Simulation summary

| formula | space group | system | experiment | functional | remark | calculated band gap [eV] |
|---|---|---|---|---|---|---|
| tetragonal Ta8Ni | I4/mmm | (100) face, 9.5 Å thin film | - | HSE06 | - | 0.00 |
| orthorhombic NiSbAs | Pmn2_1 | (110) face, 8.9 Å thin film | - | HSE03+SOC | - | 0.00 |
| NiAgAl3 | R3m | - | - | HSE06 | - | 0.00 |
| hexagonal Nb4NiInC2 | P-6m2 | (11-20) face, 4.7 Å thin film | - | BLYP | - | 0.00 |
| CoS2Cl2 | C2/m | - | - | HSE06 | - | 1.42 |
| triclinic Cd5Hg3O8 | P1 | - | - | HSE06+D3(BJ) | - | 1.59 |
| tetragonal Fe5Co2Pt2Ni | P4mm | (110) face, 7.6 Å thin film | - | PBEsol | - | 0.00 |
| tetragonal Fr2AgAuCl6 | I4/mmm | (100) face, 14.5 Å thin film | - | PBEsol | - | 1.00 |
| hexagonal MgScNi | P-62m | (10-10) face, 6.1 Å thin film | - | optPBE-vdW | - | 0.00 |
| trigonal Ti6In2N | P-3m1 | (10-10) face, 5.1 Å thin film | - | HSE12s | - | 0.00 |
| CoNi2Zn | P4/mmm | (110) surface, 3.6 Å film | - | r2SCAN | - | 0.00 |
| Ba4Se3Te | Pmmm | - | - | GLLB-SC | - | 3.67 |
| Al2GeSe | I-42d | (110) surface, 6.1 Å film | - | SOGGA | - | 0.00 |
| Pb3Se2Te | P2/m | (110) surface, 7.6 Å film | - | HSEsol | - | 1.19 |
| tetragonal LiLuS2 | I4_1/amd | (001) face, 8.1 Å thin film | - | r2SCAN | - | 2.23 |
| monoclinic HgGa2Se2 | C2/m | - | - | PBEsol | - | 1.01 |
| tetragonal MnFe2Pt | I4/mmm | - | - | PBEsol+DMFT | not the ground state | 0.00 |
| 1T''-vanadium ditelluride | - | - | - | rMS-RPBEl | - | 0.00 |
| MgZn2HgSe2Te2 | Pm | - | - | PBEsol | - | 0.49 |
| tetragonal Pd2Ge | I4/mmm | - | - | PBEsol | - | 0.00 |
| orthorhombic germanium monosulfide | Pnma | 2D form, 2-layer | GeS (Pnma): band gap = 1.6 eV (nanostructure, 60 layers, absorption edge) | r2SCAN+rVV10 | - | 1.59 |
| monoclinic Au2Ag3In2 | C2/m | - | - | WC | - | 0.00 |
| tetragonal Rb2SiH5F | I4mm | (100) face, 5.7 Å thin film | - | HSEsol | - | 3.54 |
| orthorhombic KPbF2Br | Cmcm | (100) face, 5.9 Å thin film | - | HISS | - | 5.40 |